First-principles data

## PtNi3Al6 (P3m1)
HISS results
density of electronic states g(E) within roughly 0.2 eV on either side of the Fermi level: 0.177 states/eV per atom

## Zr3Au (P4/mmm, #123), (110) slab, 11.3 Å thick
r²SCAN+SOC results
density of electronic states g(E) within roughly 0.2 eV on either side of the Fermi level: 1.094 states/eV per atom

## Nb2IrAl3, (10-10) film, about 9 Å thick (on the ordered crystal's own axes), with Co for the outermost Al
r2SCAN results
remark: doubtful: the cell isn't fully relaxed
density of electronic states g(E) within roughly 0.2 eV on either side of the Fermi level: 0.421 states/eV per atom
spin polarisation in the vicinity of the Fermi level: 0.87 %
largest on-site spin moment: 1.953 μ_B

## LaNiGeN (P4/nmm, #129), (100) slab, 7.6 Å thick
HSE06 results
density of electronic states g(E) within roughly 0.2 eV on either side of the Fermi level: 0.409 states/eV per atom

## SrIn5 (P6/mmm), (11-20) surface, 10.3 Å film
BLYP results
remark: doubtful
density of electronic states g(E) within roughly 0.2 eV on either side of the Fermi level: 0.515 states/eV per atom

## LaNiGa3 (I-4m2, #119), (100) slab, 6.3 Å thick
PBEsol results
remark: doubtful
density of electronic states g(E) within roughly 0.2 eV on either side of the Fermi level: 0.600 states/eV per atom

## Fe2IrAl3 (P4/mmm, #123), (110) slab, 8.2 Å thick
r2SCAN results
density of electronic states g(E) within roughly 0.2 eV on either side of the Fermi level: 0.521 states/eV per atom
spin polarisation in the vicinity of the Fermi level: -28.71 %
largest on-site spin moment: 2.788 μ_B

## Ti2Bi (I4/mmm), (100) surface, 10.2 Å film
r2SCAN results
density of electronic states g(E) within roughly 0.2 eV on either side of the Fermi level: 1.401 states/eV per atom

## PdNiIn3 (P-3m1, #164)
r²SCAN+rVV10 results
density of electronic states g(E) within roughly 0.2 eV on either side of the Fermi level: 0.300 states/eV per atom

## PrMnSi (P4/nmm, #129)
r²SCAN+SOC results
density of electronic states g(E) within roughly 0.2 eV on either side of the Fermi level: 0.846 states/eV per atom
largest on-site spin moment: 2.113 μ_B
magnitude of the largest atomic orbital magnetic moment: 0.436 μ_B
experiment: PrMnSi (Pmmn): ordered moment = 2.86 μB (for Mn, 2 K, neutron powder diffraction)

## GePbC (P-3m1, #164), (11-20) slab, 7.7 Å thick
PBEsol results
remark: doubtful
density of electronic states g(E) within roughly 0.2 eV on either side of the Fermi level: 0.518 states/eV per atom

## Zr3Ir2PdAl3, film with its surfaces parallel to the (10-10) planes, ~12 Å thick, indexed on the ordered crystal's axes, outermost Zr replaced by Hf
HSE06 results
density of electronic states g(E) within roughly 0.2 eV on either side of the Fermi level: 0.478 states/eV per atom

## MgZr2In (I4/mmm, #139), (100) slab, 10.9 Å thick
r2SCAN results
density of electronic states g(E) within roughly 0.2 eV on either side of the Fermi level: 1.085 states/eV per atom

## LaZnAsN (R3m)
mBEEF results
density of electronic states g(E) within roughly 0.2 eV on either side of the Fermi level: 0.761 states/eV per atom
average Fermi velocity: 2.736 10⁵ m/s

## YPt3As (I4mm, #107), (100) slab, 6.0 Å thick
LDA results
density of electronic states g(E) within roughly 0.2 eV on either side of the Fermi level: 0.467 states/eV per atom

## SrAu2AgZn2 (P-3m1, #164), (10-10) slab, 3.9 Å thick
r²SCAN+SOC results
remark: doubtful
density of electronic states g(E) within roughly 0.2 eV on either side of the Fermi level: 0.216 states/eV per atom

## SrNiGeN (P4/nmm, #129)
MGGAC results
remark: doubtful
density of electronic states g(E) within roughly 0.2 eV on either side of the Fermi level: 0.256 states/eV per atom

## FeRhNi2 (I4/mmm, #139), (100) slab, 5.3 Å thick
HSE06 results
density of electronic states g(E) within roughly 0.2 eV on either side of the Fermi level: 0.288 states/eV per atom
spin polarisation in the vicinity of the Fermi level: -13.71 %
largest on-site spin moment: 3.498 μ_B

## ZrTiB4 (P6/mmm, #191), (11-20) slab, 9.3 Å thick
HSE06 results
density of electronic states g(E) within roughly 0.2 eV on either side of the Fermi level: 0.312 states/eV per atom

## MnCoPt2Ni2 (P2/m, #10), (001) slab, 12.7 Å thick
r2SCAN results
density of electronic states g(E) within roughly 0.2 eV on either side of the Fermi level: 0.590 states/eV per atom
spin polarisation in the vicinity of the Fermi level: -40.85 %
largest on-site spin moment: 3.813 μ_B

## Zr3Te, film with its surfaces parallel to the (110) planes, ~10 Å thick
PBEsol results
density of electronic states g(E) within roughly 0.2 eV on either side of the Fermi level: 1.130 states/eV per atom

## Rb3As2 (C2/c, #15), (110) slab, 6.3 Å thick
HISS results
density of electronic states g(E) within roughly 0.2 eV on either side of the Fermi level: 0.508 states/eV per atom

## Pt4AgCu5, film with its surfaces parallel to the (101) planes, t_film ≈ 8 Å, surface ∥ parent {501}_tet, Ni replacing the outermost Cu
PBEsol results
density of electronic states g(E) within roughly 0.2 eV on either side of the Fermi level: 0.973 states/eV per atom
spin polarisation in the vicinity of the Fermi level: -13.65 %
largest on-site spin moment: 0.574 μ_B

## Mg3La3Ir2Au (P-62m, #189), (10-10) slab, 6.5 Å thick
r²SCAN+SOC results
density of electronic states g(E) within roughly 0.2 eV on either side of the Fermi level: 0.639 states/eV per atom

## IrRhZnSi (F-43m, #216)
optB86b-vdW results
density of electronic states g(E) within roughly 0.2 eV on either side of the Fermi level: 0.479 states/eV per atom
average Fermi velocity: 3.916 10⁵ m/s

## CuSe2 (copper diselenide), film with its surfaces parallel to the (10-10) planes, ~10 Å thick
LDA results
density of electronic states g(E) within roughly 0.2 eV on either side of the Fermi level: 0.541 states/eV per atom

## CaMgPt2Al2 (P-3m1, #164), (10-10) slab, 11.4 Å thick
LDA results
remark: doubtful
density of electronic states g(E) within roughly 0.2 eV on either side of the Fermi level: 0.497 states/eV per atom

## TiMnFePt (F-43m, #216)
optPBE-vdW results
density of electronic states g(E) within roughly 0.2 eV on either side of the Fermi level: 0.494 states/eV per atom
average Fermi velocity: 2.992 10⁵ m/s
spin polarisation in the vicinity of the Fermi level: 33.70 %
largest on-site spin moment: 3.292 μ_B

## Pd3Ag4 (Immm, #71), (100) slab, 7.0 Å thick
PBEsol results
density of electronic states g(E) within roughly 0.2 eV on either side of the Fermi level: 0.482 states/eV per atom

## SrCa2Zn3 (P4/mmm, #123)
HSE06 results
density of electronic states g(E) within roughly 0.2 eV on either side of the Fermi level: 0.616 states/eV per atom

## Y4Ga2O (I4/mmm, #139)
r2SCAN results
density of electronic states g(E) within roughly 0.2 eV on either side of the Fermi level: 0.334 states/eV per atom

## Ca2ScO3 (Immm, #71), (001) slab, 19.7 Å thick
PBEsol results
density of electronic states g(E) within roughly 0.2 eV on either side of the Fermi level: 0.301 states/eV per atom